{"formula": "Si₅Sn₃", "sg": "R3m, no. 160", "case": "(0001) plane strained biaxially by -1%", "xc": "PBE", "total energy per atom referenced to zero strain [meV atom⁻¹]": 2.309, "mean in-plane stress σ_∥ (positive = tensile) [GPa]": -1.453}
{"formula": "TiCoGa5", "sg": "P4/mmm", "case": "-2% uniaxial strain along [001]", "xc": "PBE", "mean atomic volume [Å^3/atom]": 15.4}
{"formula": "TlCrOF3", "sg": "P21", "xc": "PBE+U", "formation energy per atom [eV atom⁻¹]": -2.34}
{"formula": "HfSSe", "sg": "P3m1, no. 156", "case": "uniaxial [0001] strain of -3%", "xc": "rev-vdW-DF2", "total energy per atom referenced to zero strain [meV atom⁻¹]": 3.276, "tension-positive uniaxial stress [GPa]": -1.617}
{"formula": "CaP₄Pd₄Zr", "sg": "C2/m, no. 12", "case": "(100) plane strained biaxially by +1%", "xc": "PBEsol", "mean density of states in a window of roughly ±0.2 eV centred on E_F [states/eV per atom]": 0.343}
{"formula": "Co3PtSi8", "sg": "C2/m", "xc": "PBEsol", "mean density of states in a window of roughly ±0.4 eV centred on E_F [states/eV per atom]": 0.284}
{"formula": "ReV₂WZr₂", "sg": "C2/m, no. 12", "xc": "PET-OMAD-S (machine-learned potential)", "Hill shear modulus [GPa]": 45.38, "isotropic Young's modulus in the Voigt–Reuss–Hill (VRH) scheme [GPa]": 125.5}
{"formula": "alpha-Zr", "sg": "P63/mmc", "case": "+1.5% biaxial strain in the (10-10) plane", "xc": "EAM (force field)", "wavenumber of the lowest-lying optical phonon at the Brillouin zone centre (negative if imaginary) [cm^-1]": 84.69}
{"formula": "In₃N₈Sc₄Y", "sg": "Pm, no. 6", "xc": "mBJ", "hole effective mass (harmonic mean over directions) [mₑ]": 0.785}
{"formula": "CoGe₄Ni₂Ti", "sg": "Pm, no. 6", "case": "(100) plane strained biaxially by +3%", "xc": "PBEsol", "remark": "doubtful", "longest Co bond length in the first coordination shell [angstrom]": 3.049}
{"formula": "CO2", "sg": "P43212", "xc": "PBE", "mean atomic volume [Å^3/atom]": 7.8, "experimental value": "CO2 (Pa-3): volume 14.82 Å³/atom (150 K, diffraction)"}
{"formula": "In₄S₂SeTe", "sg": "P3m1, no. 156", "case": "(0001) plane strained biaxially by +3%", "xc": "PBE+D3(BJ)", "out-of-plane strain ε_⊥ for the (0001) orientation [%]": -2.619}